Measurements on Nb3Si (Pm-3m) find a volume of 18.79 Å³/atom (diffraction). Nb3Si (Pm-3m) was studied in PET-OMat-S (machine-learned potential), where its cell volume per atom equals 17 Å³/atom.
Sr2Ni2Al (No. 43) was studied in PBE, where its cell volume per atom equals 23 Å³/atom.
double perovskite Ba2ZnOsO6 was studied in r2SCAN, where its cell volume per atom equals 13 Å³/atom.
Ca2PBr (P-6m2) was studied in revTPSS, where its cell volume per atom equals 32 Å³/atom.
ordered GaP0.6As0.4 (No. 119) was studied in PBEsol+D3(BJ), where its cell volume per atom equals 21 Å³/atom.
Ga3AsSb2 (No. 119) (+3% biaxial strain in the (001) plane) was studied in LDA, where its cell volume per atom equals 27 Å³/atom.
In experiments on unstrained Si3N4 (P31c), the volume is 10.49 Å³/atom (diffraction). Within PET-MAD-S 1.6 (machine-learned potential), alpha-silicon nitride (No. 159) (-1.5% uniaxial strain along [0001]) is found to have a cell volume per atom of 10 Å³/atom.
Experimentally, HoBi (Fm-3m) has a volume of 30.20 Å³/atom (diffraction). Within r2SCAN, holmium bismuthide (HoBi) (No. 225) (remark: not the ground state) is found to have a cell volume per atom of 32 Å³/atom.
Ba4PdO6 (No. 167) (+0.8% biaxial strain in the (10-10) plane) was studied in LAK, where its cell volume per atom equals 18 Å³/atom.
Within PBEsol, HfZrTi2Si4 (Pmmm) is found to have a cell volume per atom of 16 Å³/atom.
Within LDA, GeSi2C2Sn (No. 8) (-1.5% biaxial strain in the (100) plane) is found to have a cell volume per atom of 14 Å³/atom.
When GeTe (Fm-3m) is measured, the volume is 27.27 Å³/atom (diffraction). Within PBEsol, α-germanium telluride (No. 160) is found to have a cell volume per atom of 26 Å³/atom.
Zr3Si3N8 (Pm) was studied in PET-OMat-S (machine-learned potential), where its cell volume per atom equals 14 Å³/atom.
GaSb (P4/mmm) (at 3 GPa) was studied in PBEsol, where its cell volume per atom equals 22 Å³/atom.
Experimentally, Se (P3121) has a volume of 27.10 Å³/atom (diffraction). trigonal selenium (No. 152) was studied in RPBE+D3, where its cell volume per atom equals 28 Å³/atom.
Experiment gives LiIrIn2 (Fm-3m) a volume of 16.88 Å³/atom (diffraction). LiIrIn2 (No. 225) was studied in r2SCAN, where its cell volume per atom equals 17 Å³/atom.
In experiments on unstrained Ni3Fe (Pm-3m), the volume is 11.14 Å³/atom (diffraction). Within PET-OMat-S (machine-learned potential), Ni3Fe (No. 59) (+2% biaxial strain in the (001) plane) is found to have a cell volume per atom of 11 Å³/atom.
Within PET-OMat-S (machine-learned potential), SrScB4C4 (No. 83) is found to have a cell volume per atom of 11 Å³/atom.
HfZr2TiO8 (No. 6) (-1% uniaxial strain along [001]) was studied in PET-MAD-S 1.6 (machine-learned potential), where its cell volume per atom equals 20 Å³/atom.
Mo4S4Se3Te (No. 156) (+0.75% biaxial strain in the (0001) plane) was studied in GFN1-xTB (tight binding) (remark: doubtful: it relaxed to a cell whose proportions differ from the given one's by over 8%), where its cell volume per atom equals 19 Å³/atom.
Within PBEsol, SnSiS2Se2 (C2) (+4.5% biaxial strain in the (001) plane) is found to have a cell volume per atom of 28 Å³/atom.
In experiments on unstrained SrAu2 (Imma), the volume is 24.15 Å³/atom (diffraction). Within PBE, SrAu2 (No. 191) (-1.5% biaxial strain in the (0001) plane) is found to have a cell volume per atom of 26 Å³/atom.
Within MACE-MPA-0 (machine-learned potential), YSc2In2N5 (Imm2) (-2% biaxial strain in the (001) plane) is found to have a cell volume per atom of 12 Å³/atom.
Ge2ScSb3Se8 (C222) was studied in PBEsol, where its cell volume per atom equals 25 Å³/atom.
Within PET-OMat-S (machine-learned potential), NaLi2Sc3N3Cl3 (No. 8) is found to have a cell volume per atom of 15 Å³/atom.
Within PET-OMAD-S (machine-learned potential), GaSbP6 (R3m) (-1% biaxial strain in the (0001) plane) is found to have a cell volume per atom of 19 Å³/atom.
Experimentally, Pd (Fm-3m) at ambient pressure has a volume of 14.71 Å³/atom (diffraction). Within r2SCAN, palladium (Pd) (No. 225) (at 7.5 GPa) is found to have a cell volume per atom of 14 Å³/atom.
K2SrH2I2 (P4/mmm) (at 4 GPa) was studied in PBE+D3(BJ), where its cell volume per atom equals 29 Å³/atom.
ordered GaTe0.5Se0.5 (No. 160) (-3.6% biaxial strain in the (0001) plane) was studied in rev-vdW-DF2, where its cell volume per atom equals 27 Å³/atom.
2H-tin disulfide (No. 164) (+1% biaxial strain in the (0001) plane) was studied in PET-OMAD-S+D3(BJ) (machine-learned potential), where its cell volume per atom equals 21 Å³/atom.
Within PBEsol, Cd3ZnS2Se2 (No. 160) (+3% biaxial strain in the (11-20) plane) is found to have a cell volume per atom of 26 Å³/atom.
As measured, LiZnPS4 (I-4) has a volume of 20.96 Å³/atom (diffraction). Within SevenNet-l3i5 (machine-learned potential), lithium zinc thiophosphate (LiZnPS4) (No. 82) is found to have a cell volume per atom of 22 Å³/atom.